| formula | space group | case | method | remark | result | experiment |
|---|---|---|---|---|---|---|
| rock salt PbPo | - | - | r2SCAN+rVV10 | - | net spin moment 0.00 μB per atom | - |
| Na2Pb(C2O4)2 | C2/c | - | DFT (r2SCAN) | - | average volume per atom 12.4 Å³ per atom | - |
| monoclinic Na₂In₂GeSe₆ | Cc | - | the study of doping limits (r2SCAN, against HSE06's band edges) | - | depth of the n-type pinning level below the bottom of the conduction band 0.23 eV | - |
| Ba6Ga2O8(O2) | I4/m | - | hybrid DFT (HSE06) | - | computed minimum vertical gap between the valence and conduction bands 4.30 eV | - |
| triclinic LiBi₄Cu₃W₈O₃₂ | P1̄ | - | hybrid DFT (HSE06) | - | net spin moment 0.00 μB per atom | - |
| Rh4In3Ga | P4/mmm | (111) surface | DFT (r2SCAN) | - | workfunction 4.52 eV | - |
| LSO (Lu₂SiO₅) | - | - | hybrid DFT (HSE06) | - | computed minimum vertical gap between the valence and conduction bands 6.32 eV | optical gap = 6.6 eV (8 K) |
| monoclinic LiSO₃F | C2/m | - | r2SCAN+rVV10 | - | average volume per atom 12.2 Å³ per atom | volume = 13.50 Å³/atom (diffraction) |
| tetragonal MnFe₈ (107) | I4/mmm | - | DFT (r2SCAN) | - | specific surface energy 2.46 J m⁻² | - |
| orthorhombic ordered Mg₀.₅Cd₀.₂₅Zn₀.₂₅S | Pmn2₁ | - | hybrid DFT (HSE06) | - | computed minimum vertical gap between the valence and conduction bands 3.55 eV; computed E_gap with SO coupling 3.52 eV | - |
| Y2NiRh | Amm2 | - | DFT (r2SCAN) | - | density ρ 6.82 g/cm^3; energy relative to competing phases 12 meV per atom; density of states at the Fermi energy 0.54 per eV per atom | - |
| chalcopyrite MgGeAs₂ | - | - | DD-r2SCANH with spin-orbit coupling | - | computed E_gap 1.60 eV | - |
| β-cristobalite SiO₂ | I4̄2d | - | HSE06 (on a learned potential's structures, which DFT didn't relax again where its forces were small, with any size correction from that potential's own relaxations, and in HSE06's lattice) | here with no correction for the supercell's size | copper interstitial migration energy along the most favorable pathway (HSE06) 0.184 eV | - |
| SrZr(BO3)2 | R-3 | - | hybrid DFT (HSE06) | - | ΔHf -3.06 eV/atom | - |
| hexagonal MgMoN₂ | P6₃/mmc | - | HSEsol | - | computed minimum vertical gap between the valence and conduction bands 2.45 eV; density ρ 6.58 g/cm^3; energy relative to competing phases -275 meV per atom | - |
| orthorhombic Pd₂Sn | Pnma | - | DFT (r2SCAN) | - | average volume per atom 16.8 Å³ per atom | - |
| Ag2CdSiO4 | I-4 | (101) surface | DFT (r2SCAN) | may be polar | specific surface energy 0.80 J m⁻² | - |
| triclinic Zr₁₅GeO₃₂ | P1 | - | DFT (r2SCAN) | - | ΔHf -3.60 eV/atom | - |
| cubic Zr₆Cu₇Zn₁₆ | Fm3̄m | - | DFT-PBEsol | - | ΔHf -0.27 eV/atom | - |
| cubic Cu₁₂As₄S₁₃ | I4̄3m | - | DFT (r2SCAN) | the magnetic order is undecided | net spin moment 0.06 μB per atom | - |
| monoclinic La₄FeSi₅O₁₈ | Pm | - | DFT (r2SCAN) | the magnetic order is undecided | largest atom-resolved magnetic moment 2.90 Bohr magnetons; saturation magnetization 0.11 T; min(E_non-FM) − EFM 0.0 meV per magnetic atom | - |
| trigonal Y₂Sc₄O₉ | P3̄c1 | - | DFT (r2SCAN) | - | average volume per atom 12.6 Å³ per atom | - |
| C6O10N10F2 | P21/c | - | r2SCAN+rVV10 | - | rigidity modulus 7 GPa; modulus of elasticity 18 GPa | - |
| triclinic HgGe₂O₅ (110) | P1̄ | - | DFT (r2SCAN) | - | ionization potential (IP) 7.21 eV | - |
| Ti15NbN16 | Im-3m | - | DFT (r2SCAN) | - | rigidity modulus 201 GPa; modulus of elasticity 492 GPa | - |
| rhombohedral Sn₂O₃ (0001) | R3̄ | - | r2SCAN+rVV10 | - | semilocal EA 2.69 eV; semilocal ionization energy 5.42 eV | - |
| tetragonal Sr₅Mn₅O₁₃ (100) | P4/m | on: cation | DFT (r2SCAN) | with the H2O split | adsorption energy E_ads of H₂O on a surface metal or metalloid cation -1.48 eV | - |
| TlY17Ir6O36 | P1 | no spin | r2SCANh | - | density ρ 6.97 g/cm^3 | - |
| orthorhombic NaLiGe₄O₉ | Pca2₁ | neutral oxygen vacancy (V_O), under oxygen-rich conditions | hybrid DFT (HSE06) | - | energy of formation 3.58 eV | - |
| monoclinic Cu₁₆Al₁₅AsSe₁₆S₁₆ (100) | C2 | - | DFT (r2SCAN) | - | specific surface energy 1.10 J m⁻² | - |
| hexagonal BN | P6₃/mmc | - | hybrid DFT (HSE06) | - | computed minimum vertical gap between the valence and conduction bands 5.42 eV | BN (hexagonal (layered), P63/mmc): smallest direct gap = 6.42 eV (film, 300 K, photocurrent excitation spectroscopy) |
| rhombohedral Y₂Co₃Si | R3̄m | - | DFT (r2SCAN) | - | average volume per atom 15.6 Å³ per atom | - |